First-principles data

Calculations on cubic zinc lead telluride ZnPb₃Te₄ (space group P4̄3m) with HSE06 hybrid DFT yield a volume of 42.7 Å³ per atom.
With BEEF-vdW, we obtain for orthorhombic calcium magnesium oxide Ca₃MgO₄ (space group Cmmm) (+0.8% strain applied along the [001] axis) a volume of 13.3 Å³ per atom.
Calculations on rhombohedral ordered AlP₀.₂Sb₀.₈ (space group R3m) with DFT-LDA yield a volume of 26.6 Å³ per atom.
With HSE06 hybrid DFT, we obtain for rhombohedral erbium oxyfluoride a volume of 13.0 Å³ per atom.
Calculations on orthorhombic Ta-Nb-V compound Ta₄NbV₂ (space group Cmmm) with r2SCAN meta-GGA yield a volume of 16.9 Å³ per atom.
With DFT-LDA, we obtain for Zn3InAlS6 (space group R3m) a volume of 19.4 Å³ per atom.
Calculations on trigonal Cd₃SSe₂ (space group P3m1) with PET-OMat-S (machine-learned potential) yield a volume of 28.6 Å³ per atom.
Calculations on MgPd2Cu (space group Fm-3m) with r²SCAN+D3(BJ)-ATM yield a volume of 14.1 Å³ per atom.
With HSE06 hybrid DFT, we obtain for rhombohedral ordered In₀.₆Al₀.₄As (space group R3m) a volume of 26.2 Å³ per atom.
Calculations on Na2BiIO6 (space group Fm-3m) with DFT (PBEsol) yield a volume of 14.3 Å³ per atom.
With MACE-MPA-0+D3(BJ) (machine-learned potential), we obtain for monoclinic CaCdCl₂O₂Pb (space group Cm) a volume of 20.9 Å³ per atom.
With GFN1-xTB (tight binding), we obtain for ruthenium metal (Ru) a volume of 14.1 Å³ per atom. Measurements on it find a volume of 13.57 Å³/atom (diffraction).
With AM05, we obtain for hexagonal zirconium gallium silicide ZrGaSi (space group P6̄m2) a volume of 16.8 Å³ per atom.
With r2SCAN meta-GGA, we obtain for tetragonal lanthanum lithium fluoride LaLi₅F₈ (space group I4̄m2) a volume of 11.0 Å³ per atom.
Calculations on pyrochlore Lu₂O₇V₂ (-1.2% strain applied along the [110] axis) with r2SCAN meta-GGA yield a volume of 11.0 Å³ per atom.
Calculations on orthorhombic Au-Sn compound AuSn (space group Pnma) with DFT (PBEsol) yield a volume of 21.4 Å³ per atom. Measurements on AuSn (P63/mmc) find a volume of 22.35 Å³/atom (diffraction).
With LC-ωPBE, we obtain for Li2AgAl3Te6 (space group P31m) a volume of 25.4 Å³ per atom.
With HSE06 hybrid DFT, we obtain for tetragonal F₂Fe₂OPb₂S₂ (space group I4/mmm) a volume of 16.8 Å³ per atom.
With PET-OMAD-S (machine-learned potential), we obtain for rhombohedral As₄Ga₂In₅Sb₃ (space group R3m) a volume of 29.3 Å³ per atom.
With DFT (PBEsol), we obtain for TiMoSi2 (space group Pmm2) a volume of 14.3 Å³ per atom.
With r2SCAN meta-GGA, we obtain for trigonal O₂Sc₂Se (space group P3̄m1) a volume of 14.3 Å³ per atom.
With r²SCAN+D3(BJ)-ATM, we obtain for GaAl4N5 (space group Imm2) a volume of 10.5 Å³ per atom.
Calculations on rhombohedral ordered Mg₀.₃₇₅Cd₀.₆₂₅S (space group R3m) with vdW-DF-cx yield a volume of 24.5 Å³ per atom.
With SCAN+rVV10, we obtain for thortveitite (scandium disilicate) (space group C2/m) a volume of 11.5 Å³ per atom. Experimentally, it has a volume of 11.47 Å³/atom (diffraction).
Calculations on orthorhombic Mo-Ir-Pt compound Mo₄IrPt₃ (space group Amm2) with PET-OMat-S (machine-learned potential) yield a volume of 15.2 Å³ per atom.
Calculations on trigonal S₂Se₂TaW (space group P3m1) (+3% (0001) biaxial strain) with rVV10 yield a volume of 21.7 Å³ per atom.
With SevenNet-l3i5 (machine-learned potential), we obtain for PtAu5 (space group Cmmm) a volume of 17.6 Å³ per atom.
Calculations on HfVAl6 (space group P4/mmm) with r²SCAN+SOC yield a volume of 15.7 Å³ per atom.
Calculations on Cu3Au-type Ir₃Ti (under 20 GPa) with OFR2 yield a volume of 13.4 Å³ per atom. Experimentally, Ir3Ti (Pm-3m) at ambient pressure has a volume of 14.36 Å³/atom (diffraction).
With DFT (PBEsol), we obtain for rhombohedral GaIn₃S₃Se₃ (space group R3) a volume of 22.6 Å³ per atom.
With PET-OMAD-S (machine-learned potential), we obtain for rhombohedral Mg-Ga compound MgGa₅ (space group R32) a volume of 18.0 Å³ per atom.
Calculations on trigonal B₂GaP₃ (space group P3m1) with r2SCAN meta-GGA yield a volume of 14.3 Å³ per atom.